Computed values

## tetragonal CCrHf₄N₄ (I4mm, No. 107)
SevenNet-l3i5 (machine-learned potential) results
volume: 11.6 Å³ per atom

## YInC3N6 (Cm)
DD-PBE0 results
onset of strong absorption (10 per μm): 4.572 eV
reflectance at 589 nm: 13.15 %
refractive index at 589 nm: 2.138
extinction coefficient at 589 nm: 0.000
refractive index at 193 nm: 2.354
extinction coefficient at 193 nm: 0.687

## monoclinic CaSe₂ (C2/c, No. 15)
mBJ results
calculated smallest direct gap: 1.047 eV

## Zn2MnPN4 (Amm2)
PBEsol results
lattice constant a: 6.291 Å
lattice constant b: 6.298 Å
lattice constant c: 8.502 Å
density: 5.377 g/cm³
mean distance to the nearest neighbour: 1.782 Å

## orthorhombic Ag₄InSbSn₂ (Pmm2, No. 25)
PET-OMat-S (machine-learned potential) results
volume: 22.6 Å³ per atom

## Sr2SiGeH12 (R-3m), +1.2% biaxial strain in the (0001) plane
HSE06 results
strain normal to the (0001) plane: -0.244 %

## NbW5Mo (Fmm2), +2.25% biaxial strain in the (001) plane
r2SCAN results
remark: doubtful
energy relative to the unstrained cell: 23.61 meV/atom

## monoclinic PtSn₂Te₈Ti (Cm, No. 8)
r2SCAN+rVV10 results
density of states within about 0.4 eV of the Fermi level: 0.399 states/eV per atom

## trigonal In₃Pt₂ (P-3m1, No. 164), [11-20] axis strained uniaxially by -3%
SOGGA results
density of states within about 0.2 eV of the Fermi level: 0.247 states/eV per atom

## rhombohedral C₃H₁₂GaN (R3m, No. 160)
rev-vdW-DF2 results
volume: 9.3 Å³ per atom
lab value: volume 9.78 Å³/atom (150 K, diffraction)

## rhombohedral O₃PbZn (R32, No. 155)
PBEsol results
formation energy: -1.08 eV per atom

## orthorhombic KO (Cmce, No. 64), ε = +1.5% along [100], all other strain components zero
HSE06 results
electron effective mass: 1.11 electron masses